DFT results

| Compound | Space group | Case | experiment | Theory | Remark | V/N [Å3/atom] |
|---|---|---|---|---|---|---|
| hexagonal SrMg2Ag3 | P6/mmm | - | - | PET-OMat-S (machine-learned potential) | - | 23.4 |
| orthorhombic Mg2MoO5 | Cmcm | - | - | DFT-r2SCAN | - | 11.8 |
| rhombohedral In3GaP2Sb2 | R3m | - | - | DFT-PBEsol | - | 28.3 |
| cubic Ba2ZrGeO6 | Fm-3m | - | - | BEEF-vdW | - | 13.7 |
| cubic IrIn | Pm-3m | - | - | r²SCAN+SOC | - | 16.8 |
| Sn3Ge2Se10 | P-3m1 | - | - | r²SCAN+rVV10 | doubtful: it relaxed to a cell whose proportions differ from the given one's by over 8% | 24.9 |
| cubic MgZr3O | Pm-3m | - | - | DFT-HSE06 | - | 18.1 |
| orthorhombic TaPd | Pmma | - | - | DFT-PBEsol | - | 15.8 |
| trigonal Sr2CaO3 | P-3m1 | (0001) biaxial strain, ε = -1% | - | rSCAN | - | 15.8 |
| Pt3Au2Cu | P-3m1 | - | - | DFT-PBEsol | - | 15.1 |
| Ta2V2CN | P-3m1 | - | - | WC | - | 12.1 |
| TiTaVC2 | C2 | - | - | DFT-HSE06 | - | 11.8 |
| Ca2ThTe4 | Cmmm | - | - | r²SCAN+D3(BJ)-ATM | - | 36.4 |
| Fr2TlGaCl6 | Fm-3m | - | - | r²SCAN+SOC | - | 32.0 |
| monoclinic CoPt3 | C2/m | (001) biaxial strain, ε = +1.2% | unstrained CoPt3 (Pm-3m): volume 14.06 Å³/atom (diffraction) | DFT-HSE06 | - | 14.9 |
| tetragonal InAlP2 | I-42d | - | - | GFN1-xTB (tight binding) | - | 23.7 |
| Ga5P4Sb | I-4 | - | - | r²SCAN+D4 | - | 21.5 |
| trigonal Ga5AlN6 | P3m1 | - | - | DFT-r2SCAN | - | 11.2 |
| monoclinic CsKPb2O3 | C2 | - | - | r²SCAN+rVV10 | - | 23.8 |
| GdScO3 | Pnma | -3% uniaxial strain along [001] | unstrained GdScO3 (Pnma): volume 12.47 Å³/atom (diffraction) | DFT-r2SCAN | - | 12.4 |
| CoSn2 | I4/mcm | +2.4% uniaxial strain along [100] | unstrained CoSn2 (I4/mcm): volume 18.42 Å³/atom (diffraction) | DFT-HSE06 | - | 17.9 |
| rhombohedral MgCN2 | R-3m | under uniaxial strain of +3% in the [0001] direction | - | PET-MAD-S 1.6 (machine-learned potential) | - | 11.0 |
| orthorhombic MgCdZn2 | Cmmm | - | - | DFT-PBEsol | - | 17.6 |
| tetragonal Ba3In2O6 | I4/mmm | under uniaxial strain of +1% in the [110] direction | unstrained Ba3In2O6 (I4/mmm): volume 17.33 Å³/atom (diffraction) | MACE-MPA-0 (machine-learned potential) | - | 18.2 |
| W3Ru | Immm | - | - | DFT-PBEsol | - | 15.2 |
| triclinic ZnScGaS3Te | P1 | - | - | DFT-r2SCAN | - | 25.5 |
| rhombohedral La2RhSe | R-3m | - | - | SOGGA | - | 26.2 |
| monoclinic AuAgIn2 | Pm | - | - | SevenNet-0 (machine-learned potential) | - | 22.3 |
| CdHg4S3Te2 | Cm | - | - | B3LYP | - | 31.2 |
| tetragonal La2Zr2O5Te2 | I4/mmm | - | - | DFT-r2SCAN | - | 21.2 |
| Mg3Hf2TiIr3Ga3 | Imm2 | +1.2% biaxial strain in the (001) plane | - | vdW-DF2 | - | 17.2 |
| ZrS2 | P21/m | - | - | DFT-r2SCAN | - | 20.5 |